Crystal & Space group & System & experiment & Method & Result \\
\hline
Cr$_{2}$O$_{3}$ & R$\bar{3}$c, #167 & - & ordered moment 2.76 μB (corundum, for Cr) & r²SCAN+rVV10 & largest spin moment on one atom 2.793 μB \\
ZnGeN2 & P21/c & - & - & vdW-DF-cx & energy relative to the Pna21 structure 93.62 meV/atom \\
MnFe$_{2}$Pt$_{4}$Ni$_{5}$ & Pmm2, #25 & +3% uniaxial strain along [100] & - & PET-OMat-S (machine-learned potential) & volume 13 Å³/atom \\
Pt3Pd3GeSi2 & Amm2 & +2.4% biaxial strain in the (001) plane & - & GGA-PBEsol & density of states within about 0.2 eV of the Fermi level 0.203 states/eV per atom; energy relative to the unstrained cell 6.050 meV/atom; mean in-plane stress, positive in tension 2.976 GPa \\
Sc$_{3}$B$_{5}$As$_{8}$ & Pm, #6 & - & - & DFT-LDA & density of states within about 0.4 eV of the Fermi level 0.275 states/eV per atom \\
PbAl2HfO6 & P4/mmm & at 6 GPa & - & r²SCAN & electron effective mass 0.56 m_e \\
wurtzite CdSe & P6$_{3}$mc, #186 & - & volume 28.05 Å³/atom (diffraction) & SevenNet-0 (machine-learned potential) & volume 30 Å³/atom \\
PtPdNi2 & C2/m & +2% uniaxial strain along [100] & - & BLYP & magnetic moment 0.5 μB/atom \\
Ba$_{2}$InBi & Amm2, #38 & +2.4% shear strain between [100] and [001] & - & WC & density of states within about 0.2 eV of the Fermi level 0.527 states/eV per atom; mean Fermi velocity 3.665 10⁵ m/s; energy relative to the unstrained cell 0.591 meV/atom; shear stress 0.197 GPa \\
In4N3Sb & P3m1 & - & - & LAK & calculated band gap 0.0 eV \\
Mg2CdZnO4 & R3m & - & - & PBE0 & calculated band gap 3.6 eV \\
AgCu$_{4}$PdSn$_{2}$ & R3m, #160 & - & - & GGA-PBEsol & volume 15 Å³/atom \\